DFT results

formula & symmetry & system & theory & remark & result & observed \\
\hline
orthorhombic AgLiH$_2$ & Pmn2$_1$, orthorhombic & - & PBEsol & - & hole mass (harmonic mean over directions) 0.358 m_e; shear modulus (Hill average) 22.61 GPa; Young's modulus (Hill average) 58.92 GPa; Poisson's ratio (Hill average) 0.303; longitudinal speed of sound in a polycrystal 4.091 km/s & - \\
MoWTe$_4$ & - & 2D form & MACE-MPA-0+D3(BJ) (machine-learned potential) & - & mean in-plane Young's modulus of the sheet 71.02 N/m & - \\
CsBe2BO3F2 & R32 & - & HSE06@PBE & - & theoretical band gap 7.65 eV & optical gap 8.23 eV (UV absorption edge) \\
ThBiSe & P4/nmm & on the lattice of ThSbSe & SevenNet-l3i5 (machine-learned potential) & - & lowest optical phonon at the zone centre (negative if imaginary) 31.95 cm⁻¹ & - \\
TiSiC2 & R3m & +1% biaxial strain in the (0001) plane & HSEsol & - & theoretical band gap 2.05 eV & - \\
tetragonal Nb$_4$ZrN$_5$ & I4/mmm, tetragonal & - & PET-OMat-S (machine-learned potential) & - & elastic constant C11 452.6 GPa; elastic constant C12 287.0 GPa; elastic constant C13 126.7 GPa; elastic constant C33 488.0 GPa; elastic constant C44 -32.29 GPa & - \\
trigonal InZr$_2$S$_3$ & P$\bar{3}$m1, trigonal & - & PET-OMAD-S (machine-learned potential) & - & volume 20.3 Å³/atom & - \\
hexagonal InAuGd & P$\bar{6}$2m, hexagonal & applied [11$\bar{2}$0]–[0001] shear of +3% & PBE & doubtful & density of states within about 0.2 eV of the Fermi level 0.509 states/eV per atom; spin polarisation near the Fermi level -24.97 % & - \\
bcc iron & - & - & optB88-vdW & - & density of states within about 0.2 eV of the Fermi level 0.991 states/eV per atom; mean Fermi velocity 4.059 10⁵ m/s; spin polarisation near the Fermi level 43.55 %; shear modulus (Hill average) 87.54 GPa; Young's modulus (Hill average) 228.3 GPa; elastic constant C11 283.6 GPa & shear modulus 82 GPa (polycrystal, electrolytic), Young's modulus 211.4 GPa (293 K, soft), C11 237 GPa (α, bcc, single crystal, 298 K) \\
cubic cesium sulfide & Fm$\bar{3}$m, cubic & - & PET-OMat-S (machine-learned potential) & - & bulk modulus 13 GPa & Cs2S (Pnma): bulk modulus 6.7 GPa \\
tetragonal ZrHf$_3$O$_8$ & P$\bar{4}$2m, tetragonal & -0.5% axial strain in the [001] direction & PBE & - & theoretical smallest direct gap 4.480 eV & - \\
tetragonal SnTiPb$_2$O$_6$ & P4/mmm, tetragonal & - & PBEsol & - & formation energy -1.88 eV/atom & - \\
monoclinic V$_2$TiHfSi$_4$ & Pm, monoclinic & - & PBEsol & - & volume 14.3 Å³/atom & - \\
GeBi2Te4 & - & sheet & PET-OMat-S (machine-learned potential) & - & mean in-plane Young's modulus of the sheet 63.28 N/m & - \\
trigonal ZnCdO$_2$ & P3m1, trigonal & - & HSE06 & - & theoretical smallest direct gap 1.466 eV & - \\
monoclinic Ge$_3$Si & C2/m, monoclinic & - & GFN1-xTB (tight binding) & - & theoretical smallest direct gap 0.159 eV & - \\